DFT results

When CuAu-ordered AlInAs₂ (space group P4̄m2, no. 115) (ε_biax = +2.4% in the (001) plane) is calculated with rSCAN, the calculated Eg^dir is 1.109 eV.

When Cu₃PSb (space group Pmm2, no. 25) is calculated with GGA-PBE, the density of states within about 0.2 eV of the Fermi energy is 0.382 states/eV per atom.

When Li5MoNAs2 (space group P4/mmm) is calculated with MACE-MPA-0 (machine-learned potential) (remark: without LO-TO splitting), the highest optical phonon frequency at Γ is 622 cm-1.

We ran PBE+D3(BJ) on ZrCl3 (space group P63/mcm) (-1% biaxial strain in the (11-20) plane) and found that its E_strained − E_unstrained is 1.142 meV atom⁻¹ and its avg. in-plane stress (+ = tension) is -0.650 GPa.

We ran LAK on Si2SbAsTe5 (space group P3m1) (remark: doubtful: it includes the strain energy of another functional's geometry) and found that its formation energy is 0.27 eV atom⁻¹.

When chromium monoselenide (CrSe) (space group P6₃/mmc, no. 194) is calculated with HSEsol, the maximum local spin moment is 3.518 μB. Experimentally, it has an ordered moment of 2.9 μB (powder, for Cr, in the basal plane, neutron diffraction).

When intermetallic ZnTiBi₂ (space group P3m1, no. 156) (+2.4% biaxial strain parallel to (0001), zero out-of-plane strain) is calculated with GGA-PBE, the E_strained − E_unstrained is 6.308 meV atom⁻¹ and the avg. in-plane stress (+ = tension) is 1.548 GPa.

When Ge3SiO8 (space group P2/m) is calculated with GGA-PBEsol, the unit-cell parameter a is 4.364 Å, the lattice parameter b is 2.836 Å, the lattice constant c is 8.750 Å, the crystal density is 5.734 g/cm³, the average nearest-neighbor distance is 1.840 Å and the conventional unit cell angle β is 90.36 deg.

When Mn₄SeTe₃ (space group P4mm, no. 99) (fixed Fe₄SeTe₃ cell) is calculated with LAK, the magnetic moment per atom is 1.23 Bohr magnetons per atom.

When the copper zirconium phosphide Cu₂ZrP₂ (space group P3̄m1, no. 164) (uniaxial strain ε = -1.2% along [0001]) is calculated with GGA-PBEsol (remark: doubtful), the average lateral strain is 0.317 %.

We ran PBE+D3(BJ) on InSbS₃ (space group R3m, no. 160) and found that its min. optical phonon freq. at Γ (imag. as negative) is 51.36 cm-1.

We ran MACE-MPA-0 (machine-learned potential) on FeCoB2 (space group Pmn21) (+3.6% shear strain between [001] and [100]) and found that its E_strained − E_unstrained is 6.638 meV atom⁻¹ and its τ is 7.649 GPa.

When MgCdSSe (space group R3m, no. 160) (uniaxial strain ε = +1.5% along [112̄0]) is calculated with GGA-PBEsol, the lattice constant c is 20.21 Å, the crystal density is 4.039 g/cm³, the average nearest-neighbor distance is 2.495 Å, the d_min(S–first shell) is 2.441 Å, the longest S bond length in the first coordination shell is 2.548 Å and the average lateral strain is -0.552 %.

We ran SevenNet-0 (machine-learned potential) on Mg₄SnSiO₈ (space group F4̄3m, no. 216) (ε_biax = -1.6% in the (001) plane) and found that its E_strained − E_unstrained is 3.889 meV atom⁻¹ and its avg. in-plane stress (+ = tension) is -3.734 GPa.

When infinite-layer CaFeO₂ (space group P4/mmm, no. 123) is calculated with GGA-PBE, the density of states within about 0.2 eV of the Fermi energy is 0.457 states/eV per atom, the mean Fermi velocity ⟨vF⟩ is 3.766 10⁵ m/s, the spin polarization P close to the Fermi level is -56.55 % and the maximum local spin moment is 2.502 μB.

We ran PBE+D3(BJ) on W₄S₃Se₅ (space group Pm, no. 6) (strained +3.6% in shear between [010] and [001]) (remark: doubtful) and found that its electron effective mass is 0.49 m0.

We ran LDA on AlW (space group Cmmm) (on the lattice of TiW) and found that its min. optical phonon freq. at Γ (imag. as negative) is -76.57 cm-1.

We ran PET-OMat-S (machine-learned potential) on YInBN3 (space group I4mm) and found that its volume is 13.2 Å³ per atom.

We ran SevenNet-l3i5 (machine-learned potential) on the tin germanide SnGe (space group P6₃/mmc, no. 194) and found that its energy per atom referenced to the F222 structure is 46.22 meV atom⁻¹.

When Br₂Cl₃F₃ (space group Cm, no. 8) (ε_biax = +2.25% in the (001) plane) is calculated with PBE+D3(BJ), the relative change in the (001) interplanar spacing is -1.482 %.

When B1 lanthanum monoarsenide (uniaxial strain ε = +1% along [111]) is calculated with GGA-PBEsol (remark: doubtful), the density of states within about 0.2 eV of the Fermi energy is 0.115 states/eV per atom.

When Pb2Nb2O7 (space group Fd-3m) (-1.6% biaxial strain in the (001) plane) is calculated with GGA-PBE, the volume is 14.1 Å³ per atom.

When MnPt4Ni3 (space group P4mm) is calculated with GGA-PBE, the formation energy is -0.14 eV atom⁻¹.

We ran rigid-ion Morse (force field) on GeSnO₄ (space group P2₁/c, no. 14) (ε_biax = +0.8% in the (001) plane) (remark: without LO-TO splitting) and found that its highest optical phonon frequency at Γ is 899 cm-1.

We ran r²SCAN+rVV10 on diantimony tritelluride (Sb₂Te₃) (space group R3̄m, no. 166) (P = 3 GPa) (remark: without LO-TO splitting) and found that its highest optical phonon frequency at Γ is 179 cm-1. In the lab, Sb2Te3 (rhombohedral, R-3m) at ambient pressure shows a highest zone-centre phonon of 165 cm⁻¹ (Raman spectroscopy).

When intermetallic TiMoAl₆ (space group P4/mmm, no. 123) is calculated with PET-OMat-S (machine-learned potential), the formation energy is -0.35 eV atom⁻¹.

When the copper cobalt gallium oxide CuCo₂GaO₄ (space group C2/m, no. 12) (ε_biax = +2.4% in the (100) plane) is calculated with LDA, the longest Co bond length in the first coordination shell is 1.904 Å and the relative change in the (100) interplanar spacing is -1.571 %.

When W₄Se₅Te₃ (space group Cm, no. 8) (ε_biax = +1.6% in the (100) plane) is calculated with r²SCAN0, the calculated Eg^dir is 1.735 eV.

We ran r²SCAN on indium(II) selenide (InSe) (space group I4/mcm, no. 140) (uniaxial strain ε = -2% along [001]) and found that its unit-cell parameter a is 8.196 Å, its lattice constant c is 6.686 Å, its crystal density is 5.732 g/cm³, its average nearest-neighbor distance is 2.796 Å, its d_min(In–first shell) is 2.614 Å and its longest In bond length in the first coordination shell is 3.461 Å. When unstrained InSe (phase not stated) is measured, the density is 5.55 g/cm³.

When WTiV2O8 (space group Pm) (+1.8% shear strain between [010] and [001]) is calculated with GGA-PBE, the average nearest-neighbor distance is 1.920 Å, the d_min(W–first shell) is 1.893 Å and the longest W bond length in the first coordination shell is 2.019 Å.

When the titanium carbide Ti₄C₃ (space group R3̄m, no. 166) (ε_biax = +1.5% in the (101̄0) plane) is calculated with PET-OMAD-S (machine-learned potential), the volume is 12.6 Å³ per atom.

When intermetallic Fe₄PtNi₃ (space group P4/mmm, no. 123) (strained +4.5% in shear between [001] and [110]) is calculated with GGA-PBEsol, the magnetic moment per atom is 1.59 Bohr magnetons per atom.